{"compound": "cubic BaCl2", "space_group": "Fm-3m", "system": "+0.75% uniaxial strain along [001]", "method": "GW (G₀W₀@PBE)", "calculated smallest direct gap [eV]": 7.794}
{"compound": "rock-salt sodium bromide", "expt.": "volume = 26.65 Å³/atom (305 K, diffraction)", "method": "GGA-PBEsol", "volume [Å³/atom]": 26.1}
{"compound": "lonsdaleite (carbon)", "space_group": "P63/mmc", "expt.": "C (diamond, Fd-3m): smallest direct gap = 7.3 eV (298 K)", "method": "HSE", "calculated smallest direct gap [eV]": 6.359}
{"compound": "Nb4CN3", "space_group": "Cmmm", "method": "DFT-LDA", "formation energy [eV/atom]": -1.39}
{"compound": "IrCo2", "space_group": "C2/c", "system": "(001) biaxial strain, ε = -2.25%", "method": "GGA-PBEsol", "magnetic moment [μB/atom]": 1.00}
{"compound": "cubic perovskite barium titanate", "system": "(001) biaxial strain, ε = -1.5%", "expt.": "unstrained BaTiO3 (cubic perovskite, Pm-3m): density = 6 g/cm³ (approximate)", "method": "GGA-PBEsol", "density [g/cm³]": 6.253, "mean distance to the nearest neighbour [Å]": 2.134, "shortest distance from Ti to its first shell of neighbours [Å]": 1.961, "longest distance from Ti to its first shell of neighbours [Å]": 2.013, "strain normal to the (001) plane [%]": 1.085}
{"compound": "Al3As2Sb", "space_group": "P3m1", "method": "GW (G₀W₀@LDA)", "calculated smallest direct gap [eV]": 1.190}
{"compound": "CsLuS2O8", "space_group": "C2/m", "system": "+0.5% biaxial strain in the (100) plane", "method": "GGA-PBE", "remark": "doubtful", "hole mass (harmonic mean over directions) [m_e]": 3.572}
{"compound": "ordered GaSe0.75S0.25", "space_group": "P3m1", "method": "PBE+D3(BJ)", "calculated smallest direct gap [eV]": 0.972}
{"compound": "Cd2ZnTe3", "space_group": "Cm", "method": "PET-MAD-S 1.6 (machine-learned potential)", "formation energy [eV/atom]": -0.57}
{"compound": "titanium dioxide (anatase)", "system": "uniaxial strain ∥ [001]: -2.25%", "expt.": "unstrained TiO2 (anatase, I41/amd): electronic permittivity = 6.25 (at 600 nm), refractive index = 2.6 (at 589 nm, single value), size of the birefringence = 0.0732 (at 589 nm, 298 K)", "method": "GGA-PBEsol", "mean electronic relative permittivity": 6.746, "long-wavelength refractive index (mean over directions)": 2.597, "birefringence (extraordinary less ordinary index)": -0.103}
{"compound": "VAsBr", "space_group": "P3m1", "system": "uniaxial strain ∥ [1-100]: -1%", "method": "optB88-vdW", "magnetic moment [μB/atom]": 0.24}